Compound, Symmetry, System, Theory, Remark, Result, experimental value
Hf6GaBi2, P-62m, "neutral missing bismuth atom (v_{Bi}), 27-atom cell, from the pure elements", MACE-MPA-0 (machine-learned potential), -, formation energy 2.9 eV, -
ScAlGe, Cmcm, -, DFT (LDA), -, computed band gap 0.0 eV, -
NbVC, C2/m, "neutral antisite niobium on the vanadium sublattice (Nb_{V}), 36-atom cell, from the pure elements", MACE-MPA-0 (machine-learned potential), -, formation energy -0.3 eV, -
NpH2(1 1 1) surface, Fm-3m, 5.9 Å film, rVV10, not the ground state, density of states within about 0.2 eV of the Fermi energy 0.877 states/eV per atom; spin polarisation in the vicinity of the Fermi level 88.20 %; maximum site-projected spin moment 3.010 Bohr magnetons, -
Ti6Ga2N, P4/mmm, -, DFT-r2SCAN, -, length of lattice vector a 4.080 Å; c 8.023 Å; mass per unit volume 5.479 g/cm3; mean nearest-neighbour (NN) spacing 2.400 Å; average distance from Ti to the nearest atom 2.312 Å, -
RbNiBr3, P63/mmc, -, DFT-PBEsol, not the ground state, net magnetization 0.4 μB per atom, -
V10Ge7, P-31m, "antimony substituting for germanium (Sb_{Ge}) (12-fold site), 1 in 14", HSEsol, -, density of states within about 0.4 eV of the Fermi energy 0.502 states/eV per atom, -
MgNb2S4, Pnnm, -, DFT-PBEsol, -, formation energy -1.4 eV atom⁻¹, -
BaCaAg2TeSF2, Imm2, -, DFT-HSE06, doubtful: the cell and its end members may not have kept one structure, mixing enthalpy with respect to P4mm BaCaAg2Te2F2 and P4mm BaCaAg2S2F2 23.53 meV/atom, -
TiSe5, Cmcm, -, HSE12s, "doubtful: the k-points may have missed a band edge, or a crossing of bands", computed gap between the highest occupied and lowest unoccupied levels 0.034 eV, -
Ga3AlN4(11-20) surface, R3m, 6.3 Å film, DFT-PBEsol, -, computed E_g^dir 1.923 eV, "Ga3AlN4 (alloy, P63mc): band gap = 3.95 eV (film, 106 nm, 300 K, spectroscopic ellipsometry)"
SiO2, P6322, -, DFT-r2SCAN, -, length of lattice vector a 5.036 Å; c 8.565 Å, a = 5.01 Å (β-tridymite (intermediate))
CoCrP2(0 1 0) surface, P21/m, 6.1 Å film, DFT-HSE06, doubtful, electron work function 4.9 eV, -
Hf5Ga2N3, R-3m, "neutral hafnium self-interstitial (Hf_{i}), 40-atom cell", DFT-r2SCAN, -, displacement d_max of the most displaced host atom 1.873 Å, -
CuPdBiSe3, P212121, -, HSE12, -, computed E_g^dir 1.495 eV, -
Sr8Ag, I4/mmm, -, DFT-PBEsol, -, atomic volume 46 Å3/atom, -
WReS4, Pmmn, "freestanding sheet, 1 layer", r2SCAN+rVV10, -, mean nearest-neighbour (NN) spacing 2.385 Å; vertical height h between the lowest and highest atoms 3.246 Å; length of lattice vector a 3.139 Å; b-axis lattice constant 5.521 Å, -
Sr3Ga4, Immm, -, DFT-r2SCAN, -, length of lattice vector a 4.327 Å; b-axis lattice constant 4.787 Å; c 19.48 Å; mass per unit volume 4.459 g/cm3; mean nearest-neighbour (NN) spacing 2.886 Å; shortest interatomic distance 2.491 Å, -
Cu4GaTe5, Cm, "neutral missing tellurium atom (v_{Te}) (site 3 of 5), 30-atom cell, from the pure elements", BEEF-vdW, doubtful: it includes the strain energy of another functional's geometry, formation energy 0.8 eV, -
Fe5Ni6Ge(0 0 1) surface, Immm, 10.5 Å film, DFT-PBEsol, -, computed band gap 0.0 eV, -
Sr4Nb3O10, I4/mmm, "neutral missing niobium atom (v_{Nb}) (site 1 of 2), 34-atom cell", DFT-r2SCAN, -, density of states within about 0.4 eV of the Fermi energy 0.043 states/eV per atom, -
Ir5InAl4, P4/mmm, -, DFT-r2SCAN, -, density of states within about 0.2 eV of the Fermi energy 0.232 states/eV per atom, -
Ba3Al2Sn3, P21/m, "neutral antisite tin on the aluminum sublattice (Sn_{Al}), 32-atom cell", DFT-HSE06, -, computed gap between the highest occupied and lowest unoccupied levels 0.000 eV, -
CoPd2Ni4, R3m, -, SevenNet-l3i5 (machine-learned potential), without LO-TO splitting, highest phonon wavenumber at q = 0 (without LO–TO splitting) 320 1/cm, -
FePt3Ga(1 0 0) surface, C2/c, 8.7 Å film, DFT-r2SCAN, -, density of states within about 0.2 eV of the Fermi energy 0.535 states/eV per atom; spin polarisation in the vicinity of the Fermi level -19.53 %; maximum site-projected spin moment 3.538 Bohr magnetons, -
YCuS2, Pnma, -, PET-OMAD-S (machine-learned potential), -, atomic volume 20 Å3/atom, volume = 21.06 Å³/atom (diffraction)
YRhBi2(1 0 0) surface, P4/nmm, 6.8 Å film, DFT-HSE06, doubtful, computed E_g^dir 0.472 eV, -
In2Ga3PSb4(11-20) surface, R3m, 8.7 Å film, DFT-r2SCAN, -, computed E_g^dir 1.109 eV, -
Pt2S3Te, P1, -, rVV10, -, density of states within about 0.4 eV of the Fermi energy 0.241 states/eV per atom, -
In4NAs3, P21, "neutral In vacancy (site 2 of 4), 32-atom cell, from the pure elements", DFT-PBEsol, -, formation energy 1.8 eV, -
La2NiZn3, Pmm2, -, DFT-r2SCAN, -, density of states within about 0.4 eV of the Fermi energy 0.807 states/eV per atom, -
SrAu3(11-20) surface, R-3m, 11.7 Å film, HISS, doubtful: it includes the strain energy of another functional's geometry, surface formation energy 0.8 J m⁻², -